DFT results

Task: estimate the PET-OMAD-S (machine-learned potential) result for PdTa5 [P4/mmm, tetragonal].
Answer: K0 191 GPa

Q: What does DFT (LDA) give for CuKF6 [R-3, rhombohedral]?
A: The lowest zone-centre optic mode frequency (negative when imaginary) is 117.3 cm-1.

Task: estimate the DFT-PBEsol result for V5CN4 [R-3m, rhombohedral].
Answer: formation energy from the elements -1.07 eV atom⁻¹

Task: estimate the DFT (LDA) result for Ga2Cr2Se5 [P-3m1, trigonal].
Answer: formation energy from the elements -0.34 eV atom⁻¹

Q: What does DFT-r2SCAN give for Ni3Co4Ir [P3m1, trigonal]?
A: The density of states within about 0.2 eV of the Fermi energy is 0.953 states/eV per atom, the DOS spin polarization near EF is -60.48 %, the Voigt–Reuss–Hill shear modulus is 107.2 GPa, the VRH-averaged elastic modulus E is 278.0 GPa, the c11 is 406.7 GPa and the c12 is 172.5 GPa.

Q: What does DFT-r2SCAN give for Ga2AgPSe2 [I-4m2, tetragonal]?
A: The reciprocal of the direction-averaged inverse hole effective mass is 0.253 m₀.

Q: What does SevenNet-l3i5 (machine-learned potential) give for Ta4P5 [I4/m, tetragonal]?
A: The V/N is 17.5 Å3/atom.

Q: What does MS1 give for InIr2B [Cmcm, orthorhombic]?
A: The density of states within about 0.2 eV of the Fermi energy is 0.301 states/eV per atom.

Q: What does SG4 give for Sn2NiCoCu [P3m1, trigonal]?
A: The V/N is 15.4 Å3/atom.

Q: What does DFT-r2SCAN give for YSe2 (yttrium diselenide) [P4_2/mnm, tetragonal]?
A: The formation energy from the elements is -1.47 eV atom⁻¹.

Task: estimate the DFT-r2SCAN result for TiHfCSi [Pm, monoclinic] (biaxial ε∥ = +3%, (100) plane).
Answer: cell length a 4.757 Å, b lattice parameter 3.340 Å, lattice constant c 7.499 Å, mass density 7.512 g/cm³, mean nearest-neighbour distance 2.255 Å and minimum first-shell coordination distance d_min of Ti 2.178 Å

Task: estimate the DFT-r2SCAN result for Ca3CoO [Pm-3m] (spins 120° spiral).
Answer: largest local spin magnetic moment μ_spin 1.922 Bohr magnetons

Q: What does DFT (LDA) give for Pd4FeV [Cmmm, orthorhombic] (remark: doubtful)?
A: The net spin moment is 0.00 μB/atom.

Q: What does DFT-PBEsol give for AlTlCs2Cl6 [Fm-3m, cubic]?
A: The Poisson's ratio (Hill) is 0.334, the polycrystalline longitudinal elastic wave velocity vl is 2.985 km/s, the transverse elastic wave velocity in the polycrystal is 1.490 km/s and the Debye characteristic temperature from elastic data is 159.8 K.

As measured, HgI (I4/mmm) at ambient pressure has a volume of 35.39 Å³/atom (diffraction).
Q: What does DFT (LDA) give for HgI (dimercury diiodide) [F-43m, cubic] (P = 0.5 GPa)?
A: The V/N is 40.7 Å3/atom.

Task: estimate the DFT (LDA) result for Ca2Au3As4 [P4mm].
Answer: V/N 20.2 Å3/atom

Task: estimate the Vashishta (force field) result for high quartz (silicon(IV) oxide) (uniaxially strained by +1.2% along [0001]).
Answer: strain energy 0.368 meV per atom and uniaxial normal stress (compression negative) 0.702 GPa

Q: What does BEEF-vdW give for Pt2GeSi2 [P6_3/mmc, hexagonal]?
A: The V/N is 17.1 Å3/atom.

Experimentally, LaBr3 (P63/m) has a volume of 30.98 Å³/atom (diffraction).
Q: What does SevenNet-0 (machine-learned potential) give for LaBr3 (lanthanum tribromide) [P6_3/mmc, hexagonal]?
A: The V/N is 29.4 Å3/atom.

Task: estimate the DFT-r2SCAN result for AuTa4 [Fmmm, orthorhombic] (biaxial ε∥ = -0.8%, (001) plane).
Answer: V/N 17.8 Å3/atom

Task: estimate the MACE-MPA-0 (machine-learned potential) result for Rh5CuCe2B2 [I4/mmm, tetragonal].
Answer: V/N 15.0 Å3/atom

Task: estimate the CAM-B3LYP result for AlIn2YN4 [I4/mmm, tetragonal].
Answer: calculated direct band gap 4.523 eV

Task: estimate the optB88-vdW result for Bi2Pb7 [P-31m, trigonal] (biaxial ε∥ = -1.6%, (0001) plane) (remark: doubtful: the k-mesh, or the interpolation on it, may be too coarse).
Answer: density of states within about 0.2 eV of the Fermi energy 0.648 states/eV per atom

Task: estimate the DFT-r2SCAN result for MgPtNiIn [F-43m] (+1% uniaxial strain along [111]).
Answer: cell length a 6.311 Å, mass density 10.38 g/cm³, mean nearest-neighbour distance 2.723 Å, minimum first-shell coordination distance d_min of Mg 2.721 Å, maximum first-shell Mg–neighbour separation r_max 2.767 Å and mean transverse normal strain -0.280 %